First-principles data

- As2S15Zn12 (No. 8): r2SCAN+rVV10 volume 20.4 Å³/atom
- AlLiMg2 (No. 225): r²SCAN magnetic moment 0.00 μB/atom
- As2NbS2 (No. 164): r2SCAN+D3 density 4.82 g/cm³, energy above competing phases 37 meV/atom, states at Fermi level 0.47 per eV per atom
- AsNSr3 (No. 194): HSE06 formation energy -0.89 eV/atom
- KSe2Zr (No. 194): r²SCAN root-mean-square Fermi velocity 4.97 10⁵ m/s, ratio of the middle to the lowest plasma frequency 3.7
- AsMgNi (No. 62): r2SCAN, from the optical spectrum plasma energy of the free electrons 3.64 eV
- D019 Ti3Ga (P63/mmc): r²SCAN volume 16.2 Å³/atom [expt.: volume 16.54 Å³/atom (diffraction)]
- AlF6KMg (No. 74): r²SCAN density 2.78 g/cm³, energy above competing phases 10 meV/atom, cohesive energy 4.98 eV/atom
- AsC2Th3 (No. 164): r²SCAN share of sunlight that a flat surface absorbs 60 %, plasmonic quality −ε1/ε2 at 633 nm 0.00, reflectance at 633 nm 37 %, transmittance of daylight through a film 10 nm thick 43 %, contrast of the reflectance between polarisations at 633 nm 2 points, ratio of the second-greatest to the greatest of the three principal plasma energies 1
- F12HIr2Na5 (No. 5): PBEsol calculated band gap 1.43 eV
- Al2Au2Th (No. 139): r2SCAN, for the best-conducting or the mean polarisation (remark: above a zero of ε1 at 1.30 eV that is too damped to count) energy of the lowest plasmon for the best-conducting or the mean polarisation 14.45 eV
- zinc-blende ZnS (F-43m), carriers: holes: a thermal average over PBEsol's bands (fitted to HSE06's, with spin-orbit coupling) holes' conductivity mass on HSE06's bands 0.884 mₑ